First-principles data

We ran BLYP on MgFeCr3AlO8 [R3m] (remark: not the ground state) and found that its DOS within ~0.4 eV of E$_F$ is 0.206 states/eV per atom, its spin polarisation in the vicinity of the Fermi level is -96.10 % and its maximum site-projected spin moment is 3.612 μB.
We ran r2SCAN+SOC on a $\mathrm{Ta_{As}}$ center in silver arsenate [No. 218] (1 in every 4 substituted) and found that its substitution energy is -4.6 eV.
When a $\mathrm{O_{Cl}}$ center (site 3 of 3) in AtCl$_3$ [No. 36] (1 in every 24 substituted) is calculated with TASK, the calculated largest gap near E$_F$ is 1.373 eV and the calculated HOMO-LUMO energy gap ΔE$_{HL}$ is 0.381 eV.
We ran GGA-PBEsol on La$_5$Ru$_2$Zn [No. 69] and found that its unit-cell parameter a is 11.07 Å, its b-axis lattice constant is 11.09 Å and its unit-cell parameter c is 13.69 Å.
When NaLiO$_2$ [No. 194] is calculated with HSE06 hybrid DFT, the unit-cell parameter a is 3.283 Å, the unit-cell parameter c is 8.683 Å, the calculated density is 2.537 g/cc, the nearest-neighbor distance averaged over all atoms is 1.845 Å and the smallest interatomic separation is 1.486 Å.
We ran optB86b-vdW on ZrMn$_6$Sn$_6$ [No. 191] and found that its DOS within ~0.4 eV of E$_F$ is 0.579 states/eV per atom, its spin polarisation in the vicinity of the Fermi level is -0.30 % and its maximum site-projected spin moment is 2.228 μB. Measurements on ZrMn6Sn6 (P6/mmm) find an ordered moment of 2.11 μB (powder, for Mn, 2 K, neutron diffraction).
When a neutral $\mathrm{Ge_{C}}$ center (site 1 of 3) in GeSi$_2$C$_3$ [No. 8] (54-atom host supercell) is calculated with HSE06 hybrid DFT, the largest host-atom relaxation distance is 0.341 Å.
When a $\mathrm{Cr_{B}}$ center (site 2 of 4) in B$_3$Si [No. 74] (1 in every 24 substituted) is calculated with B1WC, the calculated largest gap near E$_F$ is 1.090 eV, the calculated HOMO-LUMO energy gap ΔE$_{HL}$ is 1.090 eV, the net magnetic moment of the simulation cell (spin only) is 3 μB and the maximum site-projected spin moment is 2.790 μB. Measurements on undoped B3Si (Imma) find a band gap of 2.0 eV (diffuse reflectance).